Calculated properties

1. Mg3ZnO4 in C2/m, no. 12: GW (G0W0 from PBE) computed band gap 5.14 eV
2. GaAs in P63mc, no. 186, constrained to the InAs lattice: PW91 computed band gap 0.00 eV; vs experiment: unstrained GaAs (cubic, F-43m): band gap = 1.42 eV (direct)
3. wurtzite MgSe in P63mc, no. 186: DFT (PBE) computed band gap 2.54 eV; vs experiment: MgSe (zincblende, F-43m): band gap = 4.0 eV
4. CdZnAsI in R3m, no. 160: DFT-LDA computed band gap 0.00 eV
5. MgSnO2 in P4mm, no. 99: PBE0@PBE computed band gap 3.17 eV
6. α-BeCl2, (001) in-plane biaxial strain of +2.4%: HSE03 computed band gap 7.69 eV
7. SnZrNb2S8 in P3m1, +1.6% biaxial strain in the (0001) plane, other dimensions held: GFN1-xTB (tight binding) (remark: doubtful: it relaxed to a cell whose proportions differ from the given one's by over 8%) computed band gap 0.00 eV
8. Li2SnMoO6 in R-3, -4.5% biaxial strain in the (0001) plane, other dimensions held: HSE06 hybrid DFT computed band gap 3.98 eV
9. Ca2AsCl in P3m1, no. 156, (0001) in-plane biaxial strain of +3%: GW (G0W0 from PBE) computed band gap 2.72 eV
10. Ba2SrSn3O9 in P4/mmm, on the lattice of Ba2SrTi3O9: DFT (PBEsol) computed band gap 2.53 eV
11. Mo2Se3Te in P3m1, no. 156, +2.4% [11-20] uniaxial strain, lateral dimensions fixed: DFT-LDA computed band gap 0.52 eV; vs experiment: Mo2Se3Te (alloy, P63/mmc): optical gap = 1.42 eV (1 layer, photoluminescence peak)
12. Ca2Mg4SbBi3 in Cm, on the lattice of Ca2Mg4AsBi3: HSE06@PBE computed band gap 1.32 eV